First-principles data

ZnNa2Se2 (Ibam)
functional: HSE06 hybrid DFT
theoretical VBM–CBM gap: 2.88 eV
experimental value: band gap = 2.9 eV (powder, diffuse reflectance)

Cu2SiTe3 (Cc)
functional: HSE06 hybrid DFT
theoretical VBM–CBM gap: 1.02 eV

AuLa4Br5 (C2/m)
functional: HSE06 hybrid DFT
theoretical VBM–CBM gap: 0.00 eV

PtK2As2Se6 (P-3)
functional: HSE06 hybrid DFT
theoretical VBM–CBM gap: 1.30 eV

Bi4SiSe7 (P-3m1)
functional: HSE06 hybrid DFT
theoretical VBM–CBM gap: 0.85 eV

Co3Te8 (R-3)
functional: r2SCAN meta-GGA
theoretical VBM–CBM gap: 0.00 eV

Pm4SrS5 (R-3m)
functional: HSE06 hybrid DFT
remark: 4f levels left out
theoretical VBM–CBM gap: 0.00 eV

LaTa3O9 (Pnma)
functional: HSE06 hybrid DFT
theoretical VBM–CBM gap: 4.33 eV
experimental value: LaTa3O9 (perovskite): band gap = 3.87 eV

CaB2C6 (Cmmm)
functional: HSE06 hybrid DFT
theoretical VBM–CBM gap: 0.00 eV

anti-bixbyite trimagnesium diphosphide
functional: HSE06 hybrid DFT
theoretical VBM–CBM gap: 2.23 eV
experimental value: band gap = 1.6 eV (approximate value)

Zn5TeSe4 (R3m)
functional: G0W0 with spin-orbit coupling
theoretical VBM–CBM gap: 1.47 eV

Cs2ZrGe3O9 (P63/m)
functional: r2SCAN meta-GGA
theoretical VBM–CBM gap: 4.53 eV

chalcopyrite cadmium silicon diarsenide
functional: GGA-PBEsol
theoretical VBM–CBM gap: 0.60 eV
experimental value: band gap = 1.52 eV

α-zinc molybdenum oxide
functional: DD-r²SCANH with spin-orbit coupling
theoretical VBM–CBM gap: 6.46 eV
experimental value: optical gap = 3.96 eV (roughly, as the cut-off of a 2 mm thickness, at an unstated temperature, by optical transmission, on a single crystal)

GaZnAgTe3 (Cm)
functional: HSE06 hybrid DFT
theoretical VBM–CBM gap: 0.98 eV

V7RuAg8F48 (R-3)
functional: r2SCAN meta-GGA
theoretical VBM–CBM gap: 1.08 eV